Simulation summary

1. hexagonal TbH3O3: MACE-MPA-0 (machine-learned potential) volume 9.0 Å^3/atom [experiment: volume 8.86 Å³/atom (diffraction)]
2. Ti3V3C5N in P4/mmm, neutral C vacancy (site 1 of 3), 48-atom cell, from the pure elements: MACE-MPA-0 (machine-learned potential) defect formation energy 0.12 eV
3. AgAl7 intermetallic in R-3m: r²SCAN+D3(BJ)-ATM near-Fermi-level density of states (DOS, window half-width ≈ 0.2 eV) 0.342 states/eV per atom
4. CdBr2 in P63mc, sheet, 4 layers: r²SCAN+D3(BJ) cleavage energy E_cl 0.21 J/m2
5. InGa3As2Sb2 in C2, Al on the Ga site (AlGa) (site 2 of 2), 1/12 substitution: r²SCAN0 calculated largest energy gap near the Fermi level 1.792 eV, calculated E_LUMO − E_HOMO 1.792 eV
6. HC2N3 in Cmc21, (110) surface, 3.9 Å film: optB86b-vdW (remark: doubtful: it includes the strain energy of another functional's geometry) specific surface energy 0.60 J/m2
7. Pt9Sn2Bi intermetallic in P4/mmm, neutral vacant Pt site (VPt) (site 1 of 4), 24-atom supercell: DFT-PBEsol near-Fermi-level density of states (DOS, window half-width ≈ 0.4 eV) 0.494 states/eV per atom
8. ordered InP0.5As0.5 in Cc: SCAN calculated largest energy gap near the Fermi level 0.370 eV, calculated E_LUMO − E_HOMO 0.370 eV